DFT results

BiSb3Te6 in Pm, sheet, 1 layer
functional: DFT-HSE06
calculated band gap Eg: 1.12 eV
observed: bulk BiSb3Te6 (alloy, R-3m): band gap 0.17 eV (FTIR absorption edge)

Al5BN6 in R3, In atom occupying an Al lattice site (site 3 of 3), 1 in 20
functional: DFT-PBEsol
a: 5.274 Å
lattice constant c: 14.59 Å
⟨d⟩ from the doped site to its 4 NNs: 2.117 Å
relative change in mean atomic volume: 1.620 %

In3AlGa2S3Se3 in Cm, sheet, 1 layer
functional: r²SCAN+D3(BJ)-ATM
remark: doubtful: it includes the strain energy of another functional's geometry
formation energy per atom: -0.68 eV per atom

Ti5MoN6 in C2/m, (100) surface, 13.4 Å film
functional: DFT-r2SCAN
work function: 3.24 eV

SrFe2P4O14 in P-1
functional: DFT-PBE
remark: not the ground state
highest spin magnetic moment among all atomic sites: 3.835 μB

WMo2 in C2/m
functional: DFT-PBEsol
density of states within about 0.4 eV of the Fermi energy: 0.582 states/eV per atom

Ru, thin (111)-oriented layer, about 11 Å thick, with Rh for the outermost Ru
functional: DFT-PBEsol
work function: 5.05 eV

(101) Co2B surface in I4/mcm, 4.8 Å film
functional: DFT (LDA)
density of states within about 0.2 eV of the Fermi energy: 1.325 states/eV per atom
spin polarization around the Fermi energy: -69.07 %
highest spin magnetic moment among all atomic sites: 1.108 μB